Calculated properties

Boltzmann equation in r²SCAN+U predicts that V4MgCu3O14 (P1, No. 1) has a share of the lattice thermal conductivity that is tunnelling between modes at 300 K by the Boltzmann equation in r2SCAN+U of 38.92 % and a mean width of the phonons, as a share of their frequency, at 300 K by the Boltzmann equation in r2SCAN+U of 4.58 %.
GGA-PBEsol predicts that Ca2InN (Cmcm) has a bulk modulus of 48 GPa.
r²SCAN+rVV10 gives anti-Th3P4-type Y4Sb3 a density of 6.17 g/cm³, an energy above competing phases of 34 meV/atom, a cohesive energy of 4.89 eV/atom and a states at Fermi level of 0.62 per eV per atom.
Slack's formula on r²SCAN's elastic constants gives CuAu-ordered In0.5Al0.5As a lattice thermal conductivity at 300 K by Slack's formula of 10.0 W/(m K).
r²SCAN gives Ga3Hf2 (Fdd2, No. 43) a net magnetic moment of 0.00 μB/atom.
r²SCAN predicts that Zn2TeS (P-4m2) has an electronic permittivity by r2SCAN of 6.72.
r²SCAN gives Sc4C3 (I-43d, No. 220) a share of the lattice thermal conductivity in r2SCAN at 300 K that is left in grains of 50 nm of 68.7 %.
r²SCAN with the gap of HSE06, with independent particles gives NbNaN2 (R-3m, No. 166) a film's extinction coefficient k at 532 nm of 0.60 and a film's refractive index n at 532 nm of 3.73.
linear response in r²SCAN predicts that Hf2SiAs3 (P-4m2, No. 115) has an electron-phonon coupling λ of 0.468.
r²SCAN with independent particles and HSE06's gap gives NpCuS2 (P21/c, No. 14) a spread of the onset of absorption between polarisations of 0.28 eV, an electronic permittivity by independent particles of 9.39, a limiting solar efficiency of a film 30 nm thick of 14.2 % and an absorption coefficient at 589 nm of 20.38 per μm.
r²SCAN+rVV10 predicts that Cd2SiS4 (I-4, No. 82) has a density of 3.99 g/cm³, an energy above competing phases of 19 meV/atom and a cohesive energy of 3.60 eV/atom.
r²SCAN gives Hg2Ge2AsP3 (C2, No. 5) a free path beyond which half of the heat is carried at 300 K by the Boltzmann equation in r2SCAN of 59.7 nm and a share of the heat-carrying phonons' scattering that is by four-phonon collisions in r2SCAN at 300 K of 19.6 %.
derived from AMSET without the carriers' screening of phonons (r²SCAN's bands fitted to HSE06's, with spin-orbit coupling), and from the phonons' Boltzmann equation (r²SCAN+rVV10) predicts that CuBiTe2 (Pnma, No. 62) has a peak figure of merit with electrons at 600 K for the lattice scaled from 300 K of 1.48.
r²SCAN predicts that Cu10LaBa (Pmmm, No. 47) has a bulk modulus of 92 GPa.
HSE predicts that MgGa2SiN4 (I-42m) has a theoretical least direct gap of 4.38 eV, a density of 4.71 g/cm³ and an energy above competing phases of 30 meV/atom.
r²SCAN predicts that Fe2Ni (Cmcm) has a formation energy of -0.04 eV/atom.
In the lab, BeO (P63mc) shows a volume of 6.90 Å³/atom (diffraction). r²SCAN predicts that B1 BeO has a volume of 5.9 Å³/atom.
linear response in r²SCAN predicts that ordered Hf0.8Ti0.2C (R-3m, No. 166) has an electron-phonon coupling λ of 0.21.
r²SCAN predicts that La4GeSbTe2 (P2/m) has a volume of 33.9 Å³/atom.
G₀W₀@r²SCAN predicts that ordered ZnSe0.2S0.8 (I-4, No. 82) has a complexity factor of the electrons by G0W0 of 1, an electron mass by G0W0, in the lightest direction of 0.19 mₑ, an electron mass by G0W0, in the heaviest direction of 0.19 mₑ, an assured complexity factor of the electrons by G0W0 of 1 and an assured density-of-states mass of the electrons by G0W0 of 0.18 mₑ.
r²SCAN predicts that the (001) facet of W5Ge3 (I4/mcm, No. 140) has a work function of 4.51 eV.
strained cells' levels (r²SCAN, without spin-orbit coupling) predicts that PbSnTe2 (R-3m) has an electrons' deformation potential of 2.9 eV.
r²SCAN predicts that PbB4O7 (Pmn21, No. 31) has a lattice thermal conductivity in its best direction at 300 K by the Boltzmann equation in r2SCAN of 10.58 W/(m K).
r²SCAN predicts that the (101) facet of Na2Se2O7 (P-1, No. 2) has a surface energy of 0.23 J/m2.